Computed values

r²SCAN predicts that rocksalt scandium monosulfide [Fm-3m] has a volume per atom of 17.7 Å³ per atom. As measured, it has a volume of 17.23 Å³/atom (diffraction).

r²SCAN predicts that Ti5Ir [Cmmm] has a density ρ of 7.36 g/cm³, an E_hull (compound itself excluded from the hull) of 53 meV per atom, a cohesive energy E_c of 5.45 eV per atom and an electronic density of states at the Fermi level N(E_F) of 0.84 per eV per atom.